Simulation summary

## Ni2Pd4Pt3 in Cmmm
r²SCAN results
largest atomic moment: 1.12 μB
magnetisation: 0.41 T
size of the spin polarisation at Fermi level: 46 %
lead of parallel spins over the best other order: 7 meV per magnetic atom

## Co3Ge4 in C2/m
r²SCAN results
largest atomic moment: 1.36 μB
magnetisation: 0.00 T
size of the spin polarisation at Fermi level: 0.00 %
lead of parallel spins over the best other order: -31 meV per magnetic atom

## Mn3Ni3Ru2Sc2Zr2 in P-6m2
r²SCAN results
largest atomic moment: 2.84 μB
magnetisation: 0.00 T
size of the spin polarisation at Fermi level: 0.00 %
lead of parallel spins over the best other order: -194 meV per magnetic atom

## NiTeO3 (nickel tellurite) in R-3
r²SCAN+U results
largest atomic moment: 1.70 μB
magnetisation: 0.00 T
lead of parallel spins over the best other order: -9 meV per magnetic atom
experiment: NiTeO3 (Pnma): ordered moment 1.88 μB (for Ni, along b, 2.5 K, neutron powder diffraction)

## CsTiV2W8Si22N44 in Pm
r²SCAN results
largest atomic moment: 0.32 μB
magnetisation: 0.00 T
lead of parallel spins over the best other order: -10 meV per magnetic atom

## MnO6SbSr2 in I4/m
r²SCAN+U results
largest atomic moment: 3.34 μB
magnetisation: 0.37 T
lead of parallel spins over the best other order: 8 meV per magnetic atom

## CGa2Zr6 in P2_1/c
r²SCAN results
remark: the magnetic order is undecided
largest atomic moment: 0.08 μB
magnetisation: 0.07 T
size of the spin polarisation at Fermi level: 16 %

## spinel iron orthotitanate in Fd-3m
HSE results
largest atomic moment: 3.47 μB
magnetisation: 0.00 T
lead of parallel spins over the best other order: -2 meV per magnetic atom
experiment: saturation moment per atom 0.029 μB (ulvöspinel, in a saturating field, approximate; weak net moment of a nominal antiferromagnet); Fe2TiO4 (phase not stated): ordered moment 4.2 μB (for Fe, 4.2 K)

## CLu3Si in Cmcm
r²SCAN results
remark: the magnetic order is undecided
largest atomic moment: 0.11 μB
magnetisation: 0.13 T
size of the spin polarisation at Fermi level: 23 %

## Cu3O8Ta2 in P-1
r²SCAN results
largest atomic moment: 0.68 μB
magnetisation: 0.00 T
lead of parallel spins over the best other order: -9 meV per magnetic atom

## Fe2ScSn in I4/mmm
r²SCAN results
largest atomic moment: 2.51 μB
magnetisation: 0.00 T
size of the spin polarisation at Fermi level: 0.00 %
lead of parallel spins over the best other order: -12 meV per magnetic atom

## Ca2KLiMn2O24P6V4 in P1
r²SCAN+U results
largest atomic moment: 4.30 μB
magnetisation: 0.00 T
lead of parallel spins over the best other order: -39 meV per magnetic atom

## AlCe2N3 in C2/c
r²SCAN results
remark: the magnetic order is undecided
largest atomic moment: 0.90 μB
magnetisation: 0.27 T
lead of parallel spins over the best other order: 3 meV per magnetic atom

## GdSb17As6S36 in Pm
r²SCAN+rVV10 results
remark: the magnetic order is undecided
largest atomic moment: 6.98 μB
magnetisation: 0.06 T
lead of parallel spins over the best other order: 0.0 meV per magnetic atom

## FeOF (iron oxyfluoride) in Cmmm
r²SCAN+U results
largest atomic moment: 3.96 μB
magnetisation: 0.00 T
lead of parallel spins over the best other order: -201 meV per magnetic atom
experiment: FeOF (tetragonal, P42/mnm): ordered moment 4.8 μB (for Fe, neutron diffraction)

## Cs3Pd2 in R-3
r²SCAN results
largest atomic moment: 0.07 μB
magnetisation: 0.00 T
lead of parallel spins over the best other order: -7 meV per magnetic atom

## Co2NiPt3 in Cmmm
r²SCAN results
largest atomic moment: 2.22 μB
magnetisation: 0.91 T
size of the spin polarisation at Fermi level: 59 %
lead of parallel spins over the best other order: 30 meV per magnetic atom

## Co16S32TiZn15 in P-4
r²SCAN results
largest atomic moment: 2.27 μB
magnetisation: 0.02 T
lead of parallel spins over the best other order: -80 meV per magnetic atom

## AgAuIrNi2Pt2 in Cmmm
r²SCAN+rVV10 results
largest atomic moment: 0.81 μB
magnetisation: 0.00 T
size of the spin polarisation at Fermi level: 0.00 %
lead of parallel spins over the best other order: -44 meV per magnetic atom

## BFe4Y in P6/mmm
r²SCAN results
largest atomic moment: 2.80 μB
magnetisation: 1.24 T
size of the spin polarisation at Fermi level: 6 %
lead of parallel spins over the best other order: 24 meV per magnetic atom

## Al4Co3Ni2Si2 in Immm
r²SCAN results
remark: the magnetic order is undecided
largest atomic moment: 0.93 μB
magnetisation: 0.00 T
size of the spin polarisation at Fermi level: 0.00 %
lead of parallel spins over the best other order: -1 meV per magnetic atom

## Co2Pd2Pt in Cmcm
r²SCAN results
largest atomic moment: 2.26 μB
magnetisation: 0.90 T
size of the spin polarisation at Fermi level: 67 %
lead of parallel spins over the best other order: 9 meV per magnetic atom

## AlCo6Mn5 in Cmmm
r²SCAN results
largest atomic moment: 2.97 μB
magnetisation: 1.70 T
size of the spin polarisation at Fermi level: 94 %
lead of parallel spins over the best other order: 34 meV per magnetic atom

## NiPd4Pt8Al in Amm2
r²SCAN results
remark: the magnetic order is undecided
largest atomic moment: 1.21 μB
magnetisation: 0.17 T
size of the spin polarisation at Fermi level: 11 %

## Mn3Fe3As2P in P-62m
r²SCAN results
largest atomic moment: 3.31 μB
magnetisation: 1.46 T
size of the spin polarisation at Fermi level: 54 %
lead of parallel spins over the best other order: 44 meV per magnetic atom

## ScSi2Th2 in P4/mbm
r²SCAN results
remark: the magnetic order is undecided
largest atomic moment: 0.12 μB
magnetisation: 0.04 T
size of the spin polarisation at Fermi level: 8 %
lead of parallel spins over the best other order: 2 meV per magnetic atom

## InMn2N in I4/mmm
r²SCAN results
largest atomic moment: 3.44 μB
magnetisation: 0.00 T
size of the spin polarisation at Fermi level: 0.00 %
lead of parallel spins over the best other order: -258 meV per magnetic atom

## Mn4Nb2O9 in P-3c1
r²SCAN+U results
largest atomic moment: 4.20 μB
magnetisation: 0.00 T
lead of parallel spins over the best other order: -42 meV per magnetic atom
experiment: ordered moment 5 μB (for Mn, approximate, neutron diffraction)

## Na15MgRh8F48 in P312
r²SCAN results
remark: the magnetic order is undecided
largest atomic moment: 0.58 μB
magnetisation: 0.06 T
size of the spin polarisation at Fermi level: 100 %
lead of parallel spins over the best other order: -1 meV per magnetic atom

## Co9TiW2 in R-3m
r²SCAN results
largest atomic moment: 0.93 μB
magnetisation: 0.40 T
size of the spin polarisation at Fermi level: 82 %
lead of parallel spins over the best other order: 7 meV per magnetic atom

## TiO (titanium monoxide) in F-43m
r²SCAN results
largest atomic moment: 0.31 μB
magnetisation: 0.13 T
size of the spin polarisation at Fermi level: 36 %

## CrW2O6 in P42/mnm
r²SCAN results
largest atomic moment: 2.22 μB
magnetisation: 0.00 T
size of the spin polarisation at Fermi level: 0.00 %
lead of parallel spins over the best other order: -43.7 meV per magnetic atom